{"formula": "monoclinic TiSi2O6", "sg": "C2", "case": "(001) in-plane biaxial strain of +1.5%, no out-of-plane cell relaxation", "xc": "rigid-ion Morse (force field)", "lowest optical phonon at the zone centre (negative if imaginary) [cm⁻¹]": 107.0}
{"formula": "Hf3ZrSe8", "case": "2D slab, εxx = +6%, other strain components zero, x ∥ shortest lattice vector", "xc": "DFT (PBE)", "mean electron effective mass [electron masses]": 0.38}
{"formula": "GaAlPSb", "sg": "P3m1", "xc": "PBE+D3", "remark": "doubtful: the gap is so narrow that the bands may be inverted", "mean electron effective mass [electron masses]": 0.20}
{"formula": "bcc tantalum", "xc": "PW91", "volume [Å³ per atom]": 18.3, "experimental value": "volume = 18.06 Å³/atom (diffraction)"}